compound; symmetry; system; theory; remark; result; expt.
MgAl2O4 in the amorphous state; -; reaction Mg-O + H2O → Mg-OH + H-O of one molecule with one Mg-O bond, at one 2.14 Å bond picked for a low product, with the attacked Mg bonded to 5 O, and the leaving O to 2 Al and 2 Mg at angles of 106°, 116° and 130° to the bond; PBE0-D3(BJ) on r²SCAN+rVV10 geometries; "not checked against measurements; a learned potential made the glass; other bonds change too; the search is unsure in glasses with a metal; includes a lasting rearrangement of the glass"; energy of the pre-reaction complex relative to the gas-phase molecule and the bare glass -0.31 eV; -
H2Se adsorbed on β-Si3N4(0001) with 6.0 NH2 and 6.0 NH per nm²; -; coverage 0.67 per nm², reacted: split into SeH (unbound) and H (on N), 1 Se-H bond opened; RPBE-D3//r²SCAN+rVV10; "not checked against measurements; other products may be lower"; reaction energy for chemisorption from the gas, with reaction at the surface (negative = exothermic) -0.37 eV; -
a free-standing (101) film of 6 cation layers cut from tetragonal (P42/nmc) ZrO2; -; indexed on a 3.6 × 3.6 × 5.2 Å cell, bare, doped with 1 Si for Zr per 45 Å² cell, dopants in the outermost cation layer; LDA on r²SCAN+rVV10 geometries; not checked against measurements; "energy to dissolve Si, consuming low cristobalite and producing monoclinic ZrO2 0.721 eV per Si; doping-induced change in the vacuum level difference (dopant-side surface minus opposite surface) 0.72 eV"; -
the gas-phase dissociation ZnF(acac) → Zn(acac) + F; -; acac: acetylacetonato; ωB97M-V//ωB97X-D3(BJ); not checked against measurements; 0 K bond dissociation energy 5.33 eV; -
Hf0.5Zr0.5O2 (polar orthorhombic, Pca2_1) co-doped with La on 12.5% and Si on 6.25% of cation sites, with charge-compensating vacancies on 3.12% of the O sublattice; -; zero external stress, one Hf13Zr13La4Si2O62 SQS supercell, one domain, index 1 for the long axis and 3 for the polar axis, pointing along P relative to fluorite; HSE; "not checked against measurements; the polar phase is strongly distorted; functionals disagree widely"; e33 0.56 C m⁻²; -
ligand-loss step Al(CH3CH(CH2)CH3)Cl_ads → AlCl_ads + CH3CH(CH2)CH3_ads on the Al/Co-terminated CoAl(110) slab; -; -; harmonic transition-state theory on rev-vdW-DF2; this method missed its lab check on barriers; "log10 of the forward rate constant in s⁻¹ at 200 °C 7.9; log10 of the forward rate constant in s⁻¹ at 300 °C 8.6; log10 of the forward rate constant in s⁻¹ at 400 °C 9.1; lg(k_rev/s⁻¹) at 300 °C, site-normalised, unit coverages 6.4"; -
alpha-cristobalite SiO2 (101) surface, single silanol coverage 4.9 /nm²; -; "reaction O-SiMe3* + SiH(NMe2)3 → O-SiH(NMe2)2* + SiMe3(NMe2) (inhibitor's displacement; following O-H* + SiMe3(NMe2) → O-SiMe3* + HNMe2; the grafted Si is bonded to one O of the surface), A = 1.63 nm² per surface cell"; r²SCAN+rVV10; -; formed Si-O bond length in the final state (FS) 1.65 angstrom; -
adsorbate-free Co(0001) surface; -; ordered monolayer of the phosphonic acid C8H19O3P (R-PO(OH)2 → RPO3* + H2, R = octyl), surface density 4.76 molecules per nm², 1 in each cell; rev-vdW-DF2; "this kind of calculation missed its lab check; such changes were mostly too negative"; work function difference (coated minus uncoated) -1.85 eV; -
Mo3P (trimolybdenum phosphide); I-42m; -; rev-vdW-DF2; -; V/N 14.5 A^3/atom; volume = 14.46 Å³/atom (173 K, diffraction)
Br⁻ formation from gas-phase TaBr2⁻ by neutral loss of TaBr; -; -; ωB97M-V//ωB97X-D3(BJ); "not checked against measurements; includes a large, rough spin-orbit shift; a ground state's spin is unsure"; reaction energy for dissociation at 0 K 2.85 eV; -
amorphous InGaZnO4 (cooled at 3 K/ps); -; "Zn atom (bonded to 4 O; 2.64 Å from the defect) at an O vacancy holding one H (charge -1; as H on metal; the missing O was bonded to 2 In and 1 Ga; nearest metals Ga at 1.5 Å, In at 1.8 Å, In at 2.3 Å, Zn at 3.1 Å and Zn at 3.2 Å)"; LAK on r²SCAN geometries; "such values missed their lab check; a learned potential made the glass; it may ionize in a larger cell; metals trap two of the electrons, and in HSE06 such forms are almost never as stable as charge +1"; ⁶⁷Zn C_Q -21.5 MHz; -
adsorbate-free Pt(111) surface; -; ordered monolayer of the thiol C12H26S (R-SH → RS* + ½ H2, R = dodecyl), surface density 5 molecules per nm², 1 in each cell; optB88-vdW on rev-vdW-DF2 geometries; not checked against measurements; grafting energy per molecule from the vapour onto the ungrafted surface (favourable when negative) -2.67 eV; -
rupture of the Si–N linkage of SiF3–NHSiH3 (a molecular model of silicon nitride) on reaction with the F⁻ ion in water; -; 1 further explicit water, etchant at 1 mol/L, associative path; ωB97M-V/SMD//B3LYP-D4; "this method missed its lab check; with so few waters the separated reactants lie too high, so the etchant seems too reactive"; ΔE_el(separated reactants → product complex) -144.6 kJ/mol; -
bilayer SnSe2 stacked AbC AcB with one layer rotated in plane by 180°; -; stacking listed bottom to top, anions in uppercase; rev-vdW-DF2 with spin-orbit coupling; not checked against measurements; "VB edge position at Γ relative to E_vac on the upper side -6.019 eV; projected weight of the highest-energy valence band state on layer 1 from the bottom 66 %; projected weight of the highest-energy valence band state on layer 2 from the bottom 34 %; CBM energy at the M point referenced to the top-surface vacuum level -5.520 eV; CBM weight on layer 1 from the bottom 33 %; CBM weight on layer 2 from the bottom 67 %"; -
aqueous half-reaction [MoO2Cl(OH)2]²⁻ + H2O + H⁺ + e⁻ ⇌ [MoCl(OH)5]²⁻; -; -; ωB97M-V/SMD//B3LYP-D4 with no outer waters; "this method missed its lab check; the method's mean absolute error on like measurements is 0.49 V"; standard reduction potential vs. SHE -0.20 V; -
amorphous mixed oxide of indium, gallium and zinc in the atomic proportions 2:1:1; -; "In atom (bonded to 6 O; 3.92 Å from the defect) at an O vacancy (charge 0; the missing O was bonded to 2 Ga and 1 Zn; nearest metals Ga at 1.4 Å, Ga at 1.5 Å, Zn at 2.1 Å, Ga at 2.8 Å and Ga at 3.7 Å)"; r²SCAN; "such values missed their lab check, which had only other elements; a learned potential made the glass"; "¹¹⁵In quadrupolar coupling constant C_Q 140 MHz; η (EFG) 0.51"; -
H3PO4-assisted Si(NHSiH3)2F-NHSiH3 + H2O reaction (aqueous Si–N cleavage, silicon nitride cluster model); -; associative attack at 1 molar etchant, with 3 more water molecules included explicitly; ωB97M-V/C-PCM//B3LYP-D4; this method missed its lab check; "complexation free energy at 25 °C (reactant complex minus separated reactants) 34.6 kJ/mol; ΔG of the first intermediate (adduct) vs. separated reactants at 25 °C 37.1 kJ/mol; ΔG(separated reactants → TS2) at 25 °C with 2 H transfers in TS2 47.0 kJ/mol; G(INT2, adduct) − G(separated reactants) at 25 °C 14.0 kJ/mol; Gibbs energy ΔG of transition state 3 (hydrogen transfer step) with respect to infinitely separated reactants at 25 °C 49.8 kJ/mol; Gibbs free energy change for forming the third intermediate (adduct) from the isolated reactants at 25 °C 18.6 kJ/mol"; -
rutile-type TiO2–SnO2 superlattice with (001) interfaces; -; 5 and 1 cation planes in turn, stress-free, space group Cmcm, the ideal rutile cell's axes a ≤ b; r²SCAN+rVV10; "not checked against measurements; the rutile cell can't hold a distortion that may lower it"; "unit-cell dimension a 4.615 angstrom; b lattice parameter 4.615 angstrom; cell parameter along the c axis 2.995 angstrom; V/f.u. 31.90 Å³; largest cell-angle deviation Δθ_max from 90° 0.2 °"; -
PdAl; P213; (201) surface plane, outer planes as cut: Pd/Pd/Pd/Pd at depths of 0.0/0.2/0.6/0.8 Å; r²SCAN+rVV10//rev-vdW-DF2; not checked against measurements; surface energy per unit area (at mid-range chemical potentials) 2.35 J m⁻²; -
coherently strained Ta on V(100); -; 2 atomic layers; r²SCAN+rVV10; the slab's magnetism may be an artefact; "work function 4.79 eV; minimum interatomic distance between the first monolayer and substrate V 2.70 angstrom; first-layer Bader charge per atom 0.01 e; magnitude of the topmost atomic layer's Hirshfeld magnetic moment per atom (spin only) 0.00 μ_B; top-layer d-band center, ε_d − E_F 0.79 eV"; -
an isolated pair of neutral Al and Te atoms; -; lowest electronic state found, relative to the separate atoms; scalar-relativistic MP2; not checked against measurements; "interatomic potential energy U(r) at r = 0.6 Å 755.2 eV; interatomic potential energy U(r) at r = 0.7 Å 466.8 eV; interatomic potential energy U(r) at r = 0.8 Å 285.6 eV; interatomic potential energy U(r) at r = 0.9 Å 177.4 eV; interatomic potential energy U(r) at r = 1 Å 113.7 eV; interatomic potential energy U(r) at r = 1.1 Å 75.18 eV"; -
amorphous WO3 with 4.1 OH per nm² (a model of tungsten's native oxide); -; reaction RuCpEt(CO)2 → Ru(C5H5)Et(CO)* + CO (RuCpEt(CO)2 = dicarbonyl(cyclopentadienyl)(ethyl)ruthenium), 1.46 nm² cell, gas at 10 Pa; transition-state theory on HSE06-D3(BJ)//r²SCAN+rVV10; "r2SCAN+rVV10 missed its lab check on sticking probabilities; its electronic state is in doubt; may be too low, as electrons probably enter the slab's coarsely sampled conduction band; one patch of a glass that a learned potential made; with estimated vibrations"; log10 k_fwd (k_fwd in s⁻¹, adsorbed reactant) at 250 °C -8.6; -
amorphous mixed oxide of indium, gallium and zinc in the atomic proportions 3:2:1; -; "O atom (bonded to 2 In and 1 Ga; 1.89 Å from the defect) at interstitial H (charge +1; as a hydroxyl; nearest metals Ga at 2.4 Å, In at 2.6 Å, Zn at 2.6 Å, Ga at 2.8 Å and In at 3.1 Å)"; r²SCAN; "not checked against measurements; a learned potential made the glass; without the cell's charged background, about 0.2 eV higher per unit of positive charge; with the core hole its sign may differ"; "initial-state contribution to the O 1s binding energy shift from the average over O atoms in the defect-free film -0.07 eV; ΔE_B(O 1s, initial state) with respect to the same site in the defect-free cell 0.28 eV"; -
an SnS-type monolayer of GeSe; -; at +4% strain along the zigzag axis with the other axis held, relaxed from a polar start; r²SCAN+rVV10; not checked against measurements; "lattice parameter (armchair) 4.616 angstrom; unit-cell length along the zig-zag direction 3.923 angstrom; geometric thickness (between the outermost planes of atomic centers) 2.57 angstrom; polar metal displacement (armchair direction) 0.600 angstrom; in-plane polarization P_2D 455 pC/m; effective charge from the dipole moment per metal atom divided by its polar displacement 4.3 e"; -